Computed values

Within r²SCAN, Ge2BiSb3Te8 (Cm) (at 3 GPa) is found to have a lattice constant a of 26.29 Å, a lattice constant b of 4.204 Å, a lattice constant c of 7.349 Å, a density of 7.150 g/cm³, a mean distance to the nearest neighbour of 2.950 Å and a shortest distance from Sb to its first shell of neighbours of 2.967 Å. Within GGA-PBEsol, trigonal magnesium germanium nitride (MgGeN2) (No. 156) (-0.75% biaxial strain in the (0001) plane) is found to have a lattice constant a of 3.189 Å, a lattice constant c of 5.403 Å, a density of 4.361 g/cm³, a mean distance to the nearest neighbour of 1.878 Å, a longest distance from N to its first shell of neighbours of 2.150 Å and a strain normal to the (0001) plane of 0.370 %. Experiment gives unstrained MgGeN2 (Pna21) a density of 4.41 g/cm³ (X-ray density, X-ray powder diffraction). alpha-sodium disulfide was studied in GGA-PBE, where its lattice constant a equals 7.671 Å, its lattice constant c equals 5.383 Å, its density equals 1.999 g/cm³, its mean distance to the nearest neighbour equals 2.523 Å, its shortest distance from Na to its first shell of neighbours equals 2.860 Å and its longest distance from Na to its first shell of neighbours equals 2.954 Å. In experiments on it, a = 7.629, c = 5.394 Å (α, Na2O2 type, X-ray diffraction) and the density is 2.01 g/cm³ (α, Na2O2 type). Within PBE+U, rhombohedral Sr3FeNiO6 (No. 167) is found to have a lattice constant a of 9.698 Å and a lattice constant c of 10.82 Å. Within GGA-PBEsol, tetragonal Sr2NbTiO6 (No. 123) (-1.5% biaxial strain in the (110) plane) is found to have a lattice constant a of 3.957 Å, a lattice constant c of 7.797 Å, a density of 5.606 g/cm³, a mean distance to the nearest neighbour of 2.107 Å, a shortest distance from O to its first shell of neighbours of 1.932 Å and a longest distance from O to its first shell of neighbours of 1.978 Å. Within GGA-PBE, hexagonal Ba3N (No. 193) (-1% uniaxial strain along [0001]) is found to have a lattice constant a of 7.713 Å, a lattice constant c of 6.986 Å, a density of 3.931 g/cm³, a mean distance to the nearest neighbour of 2.729 Å, a shortest distance from Ba to its first shell of neighbours of 2.729 Å and a longest distance from Ba to its first shell of neighbours of 2.729 Å. Measurements on unstrained Ba3N (P63/mcm) find a = 7.642, c = 7.05 Å (experimental cell). cubic perovskite AlBiO3 (No. 221) (at 2.5 GPa) was studied in r²SCAN, where its lattice constant a equals 3.743 Å, its density equals 8.993 g/cm³, its mean distance to the nearest neighbour equals 2.026 Å, its shortest distance from Al to its first shell of neighbours equals 1.871 Å, its longest distance from Al to its first shell of neighbours equals 1.871 Å and its change in volume equals -1.146 %. Experimentally, AlBiO3 (perovskite, R3c) at ambient pressure has a density of 8.201 g/cm³ (from unit-cell volume). monoclinic ordered Sn0.5Ge1.5SiN4 (No. 6) (-0.8% uniaxial strain along [010]) was studied in GGA-PBEsol, where its lattice constant a equals 7.983 Å, its lattice constant b equals 3.048 Å, its lattice constant c equals 8.083 Å, its density equals 4.891 g/cm³, its mean distance to the nearest neighbour equals 1.797 Å and its shortest distance from N to its first shell of neighbours equals 1.705 Å.